Calculated properties

[PET-OMAD-S (machine-learned potential)] VWB2 (No. 25) (remark: doubtful: it relaxed to a cell whose proportions differ from the given one's by over 8%; without LO-TO splitting): ω_max(Γ) = 990 cm^-1
[DFT-PBE] ordered Ge0.75Si0.25O2 (No. 65), ε_biax = +1% in the (100) plane (remark: without LO-TO splitting): ω_max(Γ) = 799 cm^-1
[PBE+U] cuprite (dicopper oxide), +3% [111] uniaxial strain (remark: without LO-TO splitting): ω_max(Γ) = 596 cm^-1; vs observed: unstrained Cu2O (cuprite, Pn-3m): highest zone-centre phonon = 605 cm⁻¹ (single crystal, infrared reflectance with Kramers-Kronig transformation)
[PET-MAD-S 1.6+D3(BJ) (machine-learned potential)] trigonal selenium (No. 154) (remark: doubtful: it relaxed to a cell whose proportions differ from the given one's by over 8%; without LO-TO splitting): ω_max(Γ) = 221 cm^-1; vs observed: highest zone-centre phonon = 233 cm⁻¹ (trigonal, vibrational spectroscopy)
[PET-OMAD-S (machine-learned potential)] SnBi (No. 225) (remark: without LO-TO splitting): ω_max(Γ) = 64 cm^-1
[MACE-MPA-0 (machine-learned potential)] SnZnSe2 (No. 6) (remark: without LO-TO splitting): ω_max(Γ) = 185 cm^-1
[DFT-r2SCAN] B2 MgLa (No. 221), ε_biax = +1% in the (110) plane (remark: without LO-TO splitting): ω_max(Γ) = 199 cm^-1
[DFT-PBEsol] PtSe, sheet, on the lattice of PtTe (remark: without LO-TO splitting): ω_max(Γ) = 198 cm^-1
[PET-OMAD-S (machine-learned potential)] cooperite (platinum monosulfide), ε_biax = +1.5% in the (100) plane (remark: without LO-TO splitting): ω_max(Γ) = 445 cm^-1
[MACE-MPA-0+D3(BJ) (machine-learned potential)] PbGeSi2O8 (No. 5) (remark: without LO-TO splitting): ω_max(Γ) = 1030 cm^-1
[PET-OMat-S (machine-learned potential)] Hf2C (No. 166) (remark: without LO-TO splitting): ω_max(Γ) = 588 cm^-1
[PET-OMat-S (machine-learned potential)] NbHfPb2S6 (No. 25) (remark: without LO-TO splitting): ω_max(Γ) = 446 cm^-1
[DFT-PBEsol] Ga2AlSb3 (P3m1), +1% biaxial strain in the (10-10) plane (remark: without LO-TO splitting): ω_max(Γ) = 317 cm^-1
[EAM (force field)] Fe2Ni3 (R-3m) (remark: without LO-TO splitting): ω_max(Γ) = 399 cm^-1
[DFT-PBE] Al2NP (P3m1) (remark: without LO-TO splitting): ω_max(Γ) = 632 cm^-1
[SevenNet-l3i5 (machine-learned potential)] Ni2CoW (No. 216) (remark: without LO-TO splitting): ω_max(Γ) = 214 cm^-1